A sheet of CdCl2 (P-4m2) (5 layers) was studied in r2SCAN+D3(BJ) (remark: doubtful: the cell may not be fully relaxed), where its height between the outermost atoms equals 23.94 Å and its mean spacing of the layers equals 5.255 Å.
ZnCdGeSiO6 (R3, #146) was studied in DFT-LDA, where its mean electron mass equals 0.25 electron masses.
Within MACE-MPA-0 (machine-learned potential), GaBAl4N6 (Cm, #8) is found to have an energy of formation of -1.1 eV per atom.
Within GGA-PBEsol, a LaCuAl3(1 0 0) slab (I4mm, #107) (4.3 Å thick) is found to have a surface energy of 1.4 J/m².
a Ga4P2AsSb(0 1 0) slab (Cm, #8) (4.0 Å thick) was studied in HSE06@PBE, where its computed band gap equals 2.2 eV.
a FeNiB2(1 0 0) slab (Pmn21, #31) (6.1 Å thick) was studied in GGA-PBEsol (remark: doubtful), where its work function equals 5.2 eV.
Within r2SCAN+rVV10, a sheet of Sb4Se3S3 (P2/m) (1 layer) is found to have a computed band gap of 0.8 eV. Experiment gives Sb4Se3S3 (alloy, Pnma) a band gap of 1.33 eV (nanostructure, optical absorption).
Within GGA-PBE, a MgZnO2(11-20) slab (R3m, #160) (9.8 Å thick) is found to have an electron affinity of 3.7 eV.
N replacing Si in Li2MgSi (P-43m, #215) (substitution level 1/8) was studied in GGA-PBEsol, where its lattice constant a equals 6.276 Å, its mean distance from the doped site to its 14 nearest neighbours equals 3.017 Å and its change in volume per atom equals -2.002 %.
A neutral Al vacancy defect (site 1 of 4) in Al6As3SbP2 (Cm, #8) (36-atom host supercell, chemical potentials taken from the elemental phases) was studied in GGA-PBE (remark: doubtful: it includes the strain energy of another functional's geometry), where its defect formation energy equals 4.1 eV.
Within PBE+D3(BJ), a nanosheet of In2O2ClBr (Pmm2, #25) (1 monolayer) (remark: doubtful) is found to have an electron affinity of 5.0 eV.
HfZrSSe3 (C2/m, #12) was studied in r2SCAN+D3(BJ), where its energy of formation equals -1.6 eV per atom.
a CoCuSn(11-20) slab (P63/mmc, #194) (4.2 Å thick) was studied in GGA-PBE, where its work function equals 4.1 eV.
Within MS2, Se replacing S in Zr2CS MAX phase (P63/mmc, #194) (substitution level 1/8) is found to have a density of states within about 0.4 eV of the Fermi level of 0.234 states/eV per atom.
Within PBE+D3, a rhombohedral LaAlO3(11-20) slab (5.4 Å thick) is found to have an electron affinity of 2.0 eV.
TaWS4 (P-6m2, #187) was studied in rev-vdW-DF2, where its energy of formation equals -1.1 eV per atom.
A (1 0 0)-oriented surface of stishovite (SiO2) (6.4 Å thick) was studied in GGA-PBE, where its electron affinity equals 4.2 eV. Experiment gives SiO2 (phase not stated) an electron affinity of 0.9 eV.
A sheet of V2MoO8 (Cm) (2 layers) was studied in DFT-LDA, where its hole mass (harmonic mean over directions) equals 7.779 m_e.
a rock-salt SnSe(1 1 0) slab (Fm-3m, #225) (14.7 Å thick) was studied in LAK (remark: doubtful: it includes the strain energy of another functional's geometry), where its surface energy equals 0.2 J/m².
A neutral Ni vacancy defect in FeNiP (P-62m, #189) (27-atom host supercell, chemical potentials taken from the elemental phases) was studied in GGA-PBEsol, where its defect formation energy equals 0.9 eV.
a Hf3TiC2N2(1 1 0) slab (P4mm, #99) (9.1 Å thick) was studied in GGA-PBE, where its computed band gap equals 0.0 eV.
Within PBE+D3(BJ), Nb replacing Pt (site 2 of 3) in Pt3Se4Te2 (P3m1, #156) (substitution level 1/12) is found to have a lattice constant a of 3.860 Å, a lattice constant c of 14.97 Å, a mean distance from the doped site to its 6 nearest neighbours of 2.692 Å and a change in volume per atom of 1.719 %.
A sheet of epsilon-InSe (P-6m2) (1 layer) was studied in PBE+D3(BJ), where its ionization potential equals 6.0 eV.
Vanadium replacing Mo in TiMoN2 (P63/mmc, #194) (substitution level 1/8) was studied in r2SCAN+SOC (remark: doubtful: it includes the strain energy of another functional's geometry), where its substitution energy equals -1.0 eV.
Within RPBE, Al3As2P (Cmc21, #36) is found to have a mean electronic relative permittivity of 8.838.
Within GGA-PBEsol, PtPdGeSi (P21/m) is found to have a density of states within about 0.2 eV of the Fermi level of 0.255 states/eV per atom.
diamond-cubic Ge (Fd-3m, #227) was studied in DFT-LDA, where its volume equals 22 Å³ per atom. Measurements on it find a volume of 22.64 Å³/atom (298 K, diffraction).
A neutral Fe-on-La antisite defect in La2RuFeSi2 (P-4m2, #115) (24-atom supercell) was studied in GGA-PBE, where its density of states within about 0.4 eV of the Fermi level equals 0.771 states/eV per atom, its spin polarisation near the Fermi level equals -10.29 %, its net spin moment of the cell equals 3.78 μB and its largest spin moment on one atom equals 2.939 μB.
Cu replacing Ru in RuIrCo3 (Cm, #8) (14.3% Cu-doped) was studied in GGA-PBEsol, where its density of states within about 0.4 eV of the Fermi level equals 1.444 states/eV per atom, its spin polarisation near the Fermi level equals -7.84 %, its net spin moment of the cell equals 19.01 μB and its largest spin moment on one atom equals 1.296 μB.
The (101) surface of Ni3Zn2Al (P4/mmm) (8.0 Å film) was studied in MACE-MPA-0 (machine-learned potential), where its surface energy equals 1.9 J/m².
Within GGA-PBE, a TiNbSi4(0 1 0) slab (Amm2, #38) (7.0 Å thick) is found to have a work function of 4.7 eV.
Within r2SCAN+rVV10, the (11-20) surface of 6R-CaSi2 (R-3m) (7.7 Å film) is found to have a density of states within about 0.2 eV of the Fermi level of 0.254 states/eV per atom.